Simulation summary

[LDA] delafossite PdCoO₂ (R-3m, #166), +2% biaxial strain parallel to (0001): volume = 10.1 Å³/atom
[PBEsol] TiRu2Cu (P4/mmm): volume = 13.3 Å³/atom
[MACE-MPA-0 (machine-learned potential)] ZrSi2-type HfSi₂: volume = 16.1 Å³/atom [expt.: volume 16.23 Å³/atom (diffraction)]
[r2SCAN] ZrGeSiO₆ (P2, #3): volume = 18.2 Å³/atom
[PET-OMat-S (machine-learned potential)] Ga4N3P (P3m1): volume = 13.7 Å³/atom
[MACE-MPA-0 (machine-learned potential)] Mg₃STe₂ (I-4m2, #119): volume = 30.5 Å³/atom
[PBEsol] Li₄AsCl (R-3m, #166): volume = 18.9 Å³/atom
[SevenNet-l3i5 (machine-learned potential)] LaTi2TaO8 (I-4m2): volume = 13.4 Å³/atom
[PBEsol] Nb₂Al₂CN₃ (Cmmm, #65): volume = 9.9 Å³/atom
[MACE-MPA-0 (machine-learned potential)] LaYCuO₄ (Aem2, #39), -2.4% biaxial strain parallel to (010): volume = 13.0 Å³/atom
[SevenNet-0 (machine-learned potential)] Cd₃ZnS₄ (P-43m, #215): volume = 24.6 Å³/atom
[PBEsol] perovskite KTaO₃, -3.6% biaxial strain parallel to (001): volume = 12.0 Å³/atom [expt.: unstrained KTaO3 (Pm-3m): volume 12.69 Å³/atom (298 K, diffraction)]
[LDA] pyrochlore TaAgO₃ (Fd-3m, #227): volume = 13.6 Å³/atom [expt.: TaAgO3 (R3c): volume 12.10 Å³/atom (diffraction)]
[SevenNet-l3i5 (machine-learned potential)] CdZnO₂ (P3m1, #156): volume = 14.7 Å³/atom
[PET-MAD-S 1.6+D3(BJ) (machine-learned potential)] MgCdW₂O₈ (P2, #3), uniaxial strain ∥ [001]: +2.4%: volume = 11.7 Å³/atom
[PBEsol] BaPbZr₂O₆ (Amm2, #38): volume = 14.5 Å³/atom